Calculated properties

Ge3SiO8 [C2/m], +1.5% uniaxial strain along [100]
functional: DFT-PBEsol
lattice constant a: 8.855 Å
lattice constant b: 5.658 Å
lattice constant c: 4.348 Å
density: 5.702 g/cm³
mean distance to the nearest neighbour: 1.829 Å
shortest distance from O to its first shell of neighbours: 1.786 Å

PtNiGe [Pm], +0.8% biaxial strain in the (010) plane
functional: DFT-PBE
lattice constant a: 6.549 Å
lattice constant b: 3.580 Å
lattice constant c: 7.400 Å
density: 12.50 g/cm³
mean distance to the nearest neighbour: 2.401 Å
shortest distance from Ge to its first shell of neighbours: 2.296 Å

A15 V3As [Pm-3n]
functional: DFT-PBEsol
lattice constant a: 4.676 Å
density: 7.398 g/cm³
mean distance to the nearest neighbour: 2.407 Å
shortest distance from As to its first shell of neighbours: 2.614 Å
longest distance from As to its first shell of neighbours: 2.614 Å
lab value: a = 4.75 Å (powder)

Ba4Zr3SnO12 [P4/mmm]
functional: DFT-PBEsol
lattice constant a: 4.173 Å
lattice constant c: 16.61 Å
density: 6.508 g/cm³
mean distance to the nearest neighbour: 2.247 Å
shortest distance from Ba to its first shell of neighbours: 2.913 Å
longest distance from Ba to its first shell of neighbours: 2.965 Å

Ti2O3 [R-3m, No. 166], 3 GPa
functional: DFT-PBE
lattice constant a: 6.270 Å
lattice constant c: 8.843 Å
density: 2.378 g/cm³
mean distance to the nearest neighbour: 1.814 Å
shortest distance from Ti to its first shell of neighbours: 1.814 Å
longest distance from Ti to its first shell of neighbours: 1.814 Å
lab value: Ti2O3 (R-3c) at ambient pressure: density 4.486 g/cm³ (298 K)

NiGe [P2_13, No. 198]
functional: DFT-PBEsol
lattice constant a: 4.660 Å
density: 8.622 g/cm³
mean distance to the nearest neighbour: 2.436 Å

Ta8CN7 [Pm, No. 6], -3% uniaxial strain parallel to [100]
functional: DFT-r2SCAN
lattice constant a: 5.449 Å
lattice constant b: 6.551 Å
lattice constant c: 5.785 Å
density: 12.52 g/cm³
mean distance to the nearest neighbour: 2.036 Å
shortest distance from N to its first shell of neighbours: 1.986 Å

MnFePt2 [Pmmm, No. 47]
functional: DFT-PBEsol
lattice constant a: 2.725 Å
lattice constant b: 3.662 Å
lattice constant c: 5.447 Å
density: 15.30 g/cm³
mean distance to the nearest neighbour: 2.654 Å

RuWO5 [Amm2]
functional: DFT-PBE
lattice constant a: 3.762 Å
lattice constant b: 3.945 Å
lattice constant c: 12.43 Å
density: 6.567 g/cm³
mean distance to the nearest neighbour: 1.896 Å

PdPtGeSi [Pm, No. 6], biaxially strained by +1.5% in the (001) plane
functional: DFT-PBEsol
lattice constant a: 5.775 Å
lattice constant b: 3.618 Å
lattice constant c: 5.978 Å
density: 10.70 g/cm³
mean distance to the nearest neighbour: 2.468 Å
shortest distance from Si to its first shell of neighbours: 2.413 Å

MoCo2B4 [Immm, No. 71], -1% uniaxial strain parallel to [001]
functional: DFT-PBE
lattice constant a: 3.031 Å
lattice constant b: 3.074 Å
lattice constant c: 12.31 Å
density: 7.440 g/cm³
mean distance to the nearest neighbour: 1.929 Å
shortest distance from B to its first shell of neighbours: 1.785 Å
lab value: MoCo2B4 (Immm): a = 3.013, b = 3.072, c = 12.524 Å (single crystal, 293 K, single-crystal X-ray diffraction, on the paper's own axes)

Bi2O3 [P-42_1c, No. 114]
functional: DFT-PBEsol
lattice constant a: 7.770 Å
lattice constant c: 5.550 Å
density: 9.237 g/cm³
mean distance to the nearest neighbour: 2.136 Å
lab value: a = 7.741, c = 5.634 Å (β), density 9.17 g/cm³ (β, metastable phase)

ZrTi2CrC4 [C2/m, No. 12], biaxially strained by -0.5% in the (001) plane
functional: DFT-PBEsol
lattice constant a: 10.10 Å
lattice constant b: 3.072 Å
lattice constant c: 5.302 Å
density: 5.871 g/cm³
mean distance to the nearest neighbour: 2.129 Å
shortest distance from Ti to its first shell of neighbours: 2.111 Å

TaMo5 [P2/m, No. 10], -1.5% uniaxial strain parallel to [010]
functional: DFT (LDA)
lattice constant a: 2.728 Å
lattice constant b: 4.350 Å
lattice constant c: 7.704 Å
density: 12.00 g/cm³
mean distance to the nearest neighbour: 2.677 Å
shortest distance from Mo to its first shell of neighbours: 2.670 Å

MoN [I4/mmm, No. 139]
functional: PBE+D3(BJ)
lattice constant a: 2.841 Å
lattice constant c: 11.35 Å
density: 7.972 g/cm³
mean distance to the nearest neighbour: 2.075 Å
lab value: MoN (hexagonal): density 9.18 g/cm³ (theoretical density)

Cr9GaGeSi [Pmm2, No. 25]
functional: DFT-PBE
lattice constant a: 4.561 Å
lattice constant b: 4.561 Å
lattice constant c: 13.69 Å

LuAu2In [Fm-3m, No. 225]
functional: DFT-PBE
lattice constant a: 6.934 Å
density: 13.62 g/cm³
mean distance to the nearest neighbour: 3.002 Å
lab value: a = 6.822 Å

Ti3Ni3Al2 [Pm, No. 6], -2% uniaxial strain parallel to [001]
functional: DFT-PBEsol
lattice constant a: 5.092 Å
lattice constant b: 4.196 Å
lattice constant c: 5.192 Å
density: 5.893 g/cm³
mean distance to the nearest neighbour: 2.510 Å
shortest distance from Ti to its first shell of neighbours: 2.503 Å

Ti2TaMoSi4 [Pmm2, No. 25], biaxially strained by +1.5% in the (001) plane
functional: DFT-PBE
lattice constant a: 3.077 Å
lattice constant b: 8.256 Å
lattice constant c: 4.832 Å
density: 6.560 g/cm³
mean distance to the nearest neighbour: 2.646 Å
shortest distance from Ta to its first shell of neighbours: 2.693 Å

MnCoSn2O6 [R3], -2.4% biaxial strain in the (0001) plane
functional: DFT-PBEsol
lattice constant a: 5.158 Å
lattice constant c: 14.61 Å
density: 6.619 g/cm³
mean distance to the nearest neighbour: 2.023 Å
shortest distance from O to its first shell of neighbours: 2.002 Å
longest distance from O to its first shell of neighbours: 2.232 Å

ordered Hf0.5Ti0.5O2 [P-4m2, No. 115], 12 GPa
functional: DFT-r2SCAN
lattice constant a: 3.430 Å
lattice constant c: 5.012 Å
density: 8.175 g/cm³
mean distance to the nearest neighbour: 1.968 Å
shortest distance from Ti to its first shell of neighbours: 1.945 Å
longest distance from Ti to its first shell of neighbours: 1.945 Å
lab value: Hf0.5Ti0.5O2 (Pbcn) at ambient pressure: density 7.21 g/cm³

Sn3CuO4 [P4mm]
functional: PBE+D3(BJ)
lattice constant a: 5.411 Å
lattice constant c: 4.636 Å
density: 5.918 g/cm³
mean distance to the nearest neighbour: 2.065 Å
shortest distance from Cu to its first shell of neighbours: 1.961 Å
longest distance from Cu to its first shell of neighbours: 1.961 Å

Ge4S2SeTe [Pm]
functional: rev-vdW-DF2
lattice constant a: 4.475 Å
lattice constant b: 3.863 Å
lattice constant c: 10.86 Å
density: 4.962 g/cm³
mean distance to the nearest neighbour: 2.533 Å
β of the conventional cell: 90.02 °

InScO3 [R3c, No. 161], 15 GPa
functional: DFT-PBEsol
lattice constant a: 5.316 Å
lattice constant c: 13.87 Å
density: 6.100 g/cm³
mean distance to the nearest neighbour: 2.025 Å
shortest distance from Sc to its first shell of neighbours: 2.012 Å
longest distance from Sc to its first shell of neighbours: 2.137 Å

ordered Pt2Ge0.25Si0.75 [P2/m, No. 10]
functional: DFT-PBEsol
lattice constant a: 4.102 Å
lattice constant b: 5.572 Å
lattice constant c: 8.202 Å
density: 15.26 g/cm³
mean distance to the nearest neighbour: 2.457 Å
β of the conventional cell: 94.51 °

Nb3WNi4Si4 [Pm], -2.4% biaxial strain in the (001) plane
functional: DFT-PBEsol
lattice constant a: 5.998 Å
lattice constant b: 3.543 Å
lattice constant c: 7.175 Å
density: 8.818 g/cm³
mean distance to the nearest neighbour: 2.360 Å
shortest distance from Nb to its first shell of neighbours: 2.572 Å

Cu2InAlO4 [C2/m, No. 12], +0.8% uniaxial strain parallel to [010]
functional: DFT (LDA)
lattice constant a: 11.39 Å
lattice constant b: 3.047 Å
lattice constant c: 5.367 Å
density: 5.995 g/cm³
mean distance to the nearest neighbour: 1.867 Å
shortest distance from O to its first shell of neighbours: 1.817 Å

ZnFeNiO4 [Imma, No. 74], biaxially strained by -1% in the (100) plane
functional: DFT-PBE
lattice constant a: 5.859 Å
lattice constant b: 5.768 Å
lattice constant c: 8.279 Å
density: 5.790 g/cm³
mean distance to the nearest neighbour: 1.918 Å
shortest distance from Ni to its first shell of neighbours: 1.973 Å

ordered Ta0.5Nb0.5N [C2, No. 5], -1.2% uniaxial strain parallel to [100]
functional: DFT-PBE
lattice constant a: 4.067 Å
lattice constant b: 10.32 Å
lattice constant c: 6.519 Å
density: 11.57 g/cm³
mean distance to the nearest neighbour: 2.201 Å
shortest distance from N to its first shell of neighbours: 2.199 Å

L12 Ni3Ge
functional: DFT-PBEsol
lattice constant a: 3.526 Å
density: 9.423 g/cm³
mean distance to the nearest neighbour: 2.493 Å
lab value: a = 3.574 Å (polycrystal, powder X-ray diffraction)

Cd2OTe [P3m1, No. 156], 1 GPa
functional: DFT-PBE
lattice constant a: 4.040 Å
lattice constant c: 7.038 Å
density: 6.149 g/cm³
mean distance to the nearest neighbour: 2.379 Å
shortest distance from Te to its first shell of neighbours: 2.778 Å
longest distance from Te to its first shell of neighbours: 2.882 Å

Fe5Co4Pd [P4/mmm, No. 123], biaxially strained by -2% in the (001) plane
functional: DFT-PBE
lattice constant a: 2.741 Å
lattice constant c: 15.71 Å
density: 8.737 g/cm³
mean distance to the nearest neighbour: 2.469 Å
shortest distance from Pd to its first shell of neighbours: 2.691 Å
longest distance from Pd to its first shell of neighbours: 2.741 Å